Computed values

| compound | space group | case | theory | remark | calculated lowest direct band-gap energy E<sub>dir</sub> [eV] | lab value |
|---|---|---|---|---|---|---|
| CdSiO<sub>3</sub> (cadmium metasilicate) | R32 | on the lattice of ZnSiO3 | HSE06@PBE | - | 4.842 | unstrained CdSiO3 (P21/c): band gap = 5.1 eV (powder, 10 K, synchrotron UV-VUV luminescence excitation edge) |
| ZrSnS<sub>3</sub>Se | P3m1 | on the lattice of WSnS3Se | HSE06 | doubtful: the step to a band edge, which was taken from another method's bands, may not hold here | 1.012 | - |
| MgTiO<sub>3</sub> (magnesium titanate) | P4mm | - | PBE+U | - | 3.822 | MgTiO3 (geikielite, R-3): band gap = 3.7 eV |
| LaScO3 | P3m1 | at 4.5 GPa | HSE06 | - | 5.427 | LaScO3 (Pnma) at ambient pressure: band gap = 6.0 eV (onset of optical conductivity) |